1. CrGaCdF5 (Pmmm, #47): r2SCAN+U energy above the convex hull of competing phases 282 meV atom⁻¹
2. FeTaSi (Pnma, #62): r²SCAN density ρ 10.76 g cm⁻³, energy above the convex hull of competing phases -69 meV atom⁻¹, E_coh per atom 6.29 eV atom⁻¹, DOS(EF) 0.57 per eV per atom
3. BaPb2F6 (P-3m1): PBE net spin moment 0.0 μB/atom
4. cotunnite-type calcium difluoride: PBE atomic volume 13 Å³/atom [expt.: CaF2 (Fm-3m): volume = 13.50 Å³/atom (100 K, diffraction)]
5. Al2Mn7O10 (C2, #5): r2SCAN+U net spin moment 0.0 μB/atom
6. La3NaCsF11 (P1, #1): PBE atomic volume 18 Å³/atom
7. PdMg4O5 (C2/m, #12): PBE bulk modulus B0 146 GPa
8. RhSrGe (Pnma, #62): r²SCAN formation energy from the elements -0.6 eV atom⁻¹
9. SnCoNaO4 (P-6, #174), spin polarization neglected: r²SCAN computed band gap Eg 1.8 eV
10. CrMgKF6 (R3m, #160): r2SCAN+U atomic volume 13 Å³/atom
11. Zn4KAs3 (P4/mmm, #123): r²SCAN density ρ 5.01 g cm⁻³, E_coh per atom 2.30 eV atom⁻¹
12. RbGe2Br5 (Ama2, #40): r2SCAN+rVV10 net spin moment 0.0 μB/atom
13. Re2Ba3O7 (I4/mmm, #139): r2SCAN+rVV10 formation energy from the elements -2.5 eV atom⁻¹
14. wurtzite MgTe (P63mc): DD-RSH-CAM with spin-orbit coupling computed band gap Eg 3.7 eV [expt.: band gap = 3.49 eV (β, wurtzite, direct)]
15. PmLiF4 (I4_1/a, #88): r²SCAN formation energy from the elements -4.0 eV atom⁻¹
16. BaZrSe3 (Pnma): r2SCAN+rVV10 (remark: the crystal is unstable) decomposition energy for Se(s) loss 1.60 eV per Se atom